DFT results

ordered GeS0.5Te0.5 (Pm), Sb_Ge (2-fold site), 1 in every 16, with +0.8% equibiaxial strain parallel to (001) in the ordered crystal's frame by PBE => unit cell dimension a 4.382 Å, b-axis lattice constant 4.039 Å, length of lattice vector c 6.117 Å, average distance from the impurity site to the 2 nearest atoms 2.642 Å, per-atom volume change ΔV/V0 0.188 %
lacunar spinel GaNb4Se8 by PBE => unit cell dimension a 10.53 Å; vs experiment: a = 10.44 Å (powder, 300 K, X-ray diffraction)
HfO2 (P42/nmc), under +0.75% of biaxial strain in the (001) plane by PBE => unit cell dimension a 3.616 Å, length of lattice vector c 5.214 Å
ordered Sn0.75Si0.25O2 (R-3) by PBE => unit cell dimension a 6.964 Å, length of lattice vector c 8.895 Å, theoretical density 6.830 g/cm³, average nearest-neighbour interatomic distance 1.924 Å, mean nearest-neighbour (NN) distance of tin for a coordination number of 6 2.109 Å
ScBi2FeO6 (R3) by r2SCAN (remark: not the ground state) => unit cell dimension a 5.672 Å, length of lattice vector c 14.18 Å
VTaAs2Br2, 2D form by PBEsol => unit cell dimension a 3.378 Å, b-axis lattice constant 5.832 Å, average nearest-neighbour interatomic distance 2.523 Å, vertical distance between the top and bottom atoms 3.381 Å, mean nearest-neighbour (NN) distance of tantalum for a coordination number of 6 2.606 Å
TiTaAl4 (Amm2) by LDA => unit cell dimension a 3.936 Å, b-axis lattice constant 3.870 Å, length of lattice vector c 12.07 Å, theoretical density 6.082 g/cm³, average nearest-neighbour interatomic distance 2.686 Å, shortest interatomic distance 2.675 Å
GeSb2S4 (R3m) by rev-vdW-DF2 => unit cell dimension a 3.865 Å, length of lattice vector c 37.64 Å
GeSi3C3Sn (P3m1), N substituting for C (next to 3 Si and 1 Sn), 16.7% N by r2SCAN => unit cell dimension a 3.406 Å, length of lattice vector c 11.31 Å, average distance from the impurity site to the 4 nearest atoms 2.060 Å, per-atom volume change ΔV/V0 0.809 %
GeSSe (Cc), Ga substituting for Ge, 12.5% Ga by PBE => unit cell dimension a 8.233 Å, b-axis lattice constant 8.192 Å, length of lattice vector c 6.180 Å, average distance from the impurity site to the 4 nearest atoms 2.386 Å, per-atom volume change ΔV/V0 -2.012 %
Pt, Cu_Pt, 1 in every 27 substituted by PBE => unit cell dimension a 3.954 Å, average distance from the impurity site to the 12 nearest atoms 2.763 Å, per-atom volume change ΔV/V0 -0.744 %
ScInAlAs3 (P3m1), C_As (next to 3 In and 3 Sc), dopant: C, 16.7% by PBEsol => unit cell dimension a 3.683 Å, length of lattice vector c 9.500 Å, average distance from the impurity site to the 6 nearest atoms 2.398 Å, per-atom volume change ΔV/V0 -8.208 %
Co2Pd, (001) film, about 12 Å thick ({110} on the underlying cubic axes) by PBEsol => unit cell dimension a 2.588 Å, b-axis lattice constant 3.494 Å, average nearest-neighbour interatomic distance 2.469 Å, vertical distance between the top and bottom atoms 10.26 Å
alpha-CsCl by PBE => unit cell dimension a 4.201 Å; vs experiment: a = 4.12 Å (CsCl structure, 293 K)
Zn2C (Pnnm), Pt_Zn, 1 in every 16 substituted by PBEsol => unit cell dimension a 4.769 Å, b-axis lattice constant 4.769 Å, length of lattice vector c 3.255 Å, average distance from the impurity site to the 3 nearest atoms 2.105 Å, per-atom volume change ΔV/V0 0.671 %
GaCo, (110) film, about 12 Å thick by PBE => unit cell dimension a 2.883 Å, b-axis lattice constant 4.077 Å, average nearest-neighbour interatomic distance 2.457 Å, vertical distance between the top and bottom atoms 10.59 Å
Rb3CuO2 (P2_1/c) by r2SCAN => unit cell dimension a 6.735 Å, b-axis lattice constant 9.679 Å, length of lattice vector c 9.407 Å; vs experiment: a = 9.319, b = 9.658, c = 6.759 Å (X-ray diffraction, on the paper's own axes)
In2Te3 (R-3m) by PBE+D3(BJ) => unit cell dimension a 4.271 Å, length of lattice vector c 28.19 Å; vs experiment: a = 4.27, c = 29.65 Å (tetradymite type, high-pressure phase)
TiPdGe (P31m) by PBE => unit cell dimension a 6.654 Å, length of lattice vector c 3.726 Å
RhNiAs (P4/nmm), Zn_As, dopant: Zn, 12.5% by PBEsol => unit cell dimension a 3.539 Å, length of lattice vector c 6.160 Å, average distance from the impurity site to the 9 nearest atoms 2.510 Å, per-atom volume change ΔV/V0 -0.289 %
InGa3N4 (Pmn21) by PBEsol => unit cell dimension a 3.256 Å, b-axis lattice constant 11.36 Å, length of lattice vector c 5.317 Å
MoW2S6, 2D form by r2SCAN => unit cell dimension a 5.515 Å, vertical distance between the top and bottom atoms 3.113 Å
ordered Sn0.3Si0.2Ge0.5 (R3m), As_Ge (site 2 of 5), dopant: As, 20% by PBEsol => unit cell dimension a 4.244 Å, length of lattice vector c 49.82 Å, average distance from the impurity site to the 4 nearest atoms 2.500 Å, per-atom volume change ΔV/V0 1.140 %
Ga4TeSe3 (P2/m) by r2SCAN+D3(BJ) => unit cell dimension a 6.625 Å, b-axis lattice constant 3.845 Å, length of lattice vector c 16.36 Å, theoretical density 5.129 g/cm³, average nearest-neighbour interatomic distance 2.467 Å, conventional-cell β 90.92 °
Ga3P2As (Imm2) by PBEsol => unit cell dimension a 3.898 Å, b-axis lattice constant 11.69 Å, length of lattice vector c 5.505 Å, theoretical density 4.584 g/cm³, average nearest-neighbour interatomic distance 2.367 Å, shortest interatomic distance 2.354 Å
ordered In0.5Ga0.5As0.5Sb0.5 (P3m1) by PBE => unit cell dimension a 4.365 Å, length of lattice vector c 7.197 Å, theoretical density 5.330 g/cm³, average nearest-neighbour interatomic distance 2.596 Å, shortest interatomic distance 2.512 Å
FeCoPtNi (Pmmm) by PBEsol => unit cell dimension a 3.585 Å, b-axis lattice constant 3.607 Å, length of lattice vector c 3.685 Å
Na5Cd2As3 (I4/mmm) by r2SCAN => unit cell dimension a 4.678 Å, length of lattice vector c 21.35 Å
WC-type NbN, C_N, 12.5% C doping, -0.5% biaxial strain in the (0001) plane by PBE => unit cell dimension a 2.945 Å, length of lattice vector c 2.884 Å, average distance from the impurity site to the 6 nearest atoms 2.226 Å, per-atom volume change ΔV/V0 -0.150 %
ordered Ta0.5Nb0.5S1.5Se0.5 (P3m1) by rev-vdW-DF2 => unit cell dimension a 3.354 Å, length of lattice vector c 12.17 Å
coesite (SiO2) by r2SCAN => unit cell dimension a 7.149 Å, b-axis lattice constant 12.40 Å, length of lattice vector c 7.138 Å; vs experiment: a = 7.143, c = 12.36 Å (coesite, 296 K, monoclinic setting with gamma = 120 deg, X-ray diffraction, on the paper's own axes)
zinc-blende ZnS (F-43m), P_S, 1 in every 16 substituted by PBEsol => unit cell dimension a 5.360 Å, average distance from the impurity site to the 4 nearest atoms 2.286 Å, per-atom volume change ΔV/V0 0.100 %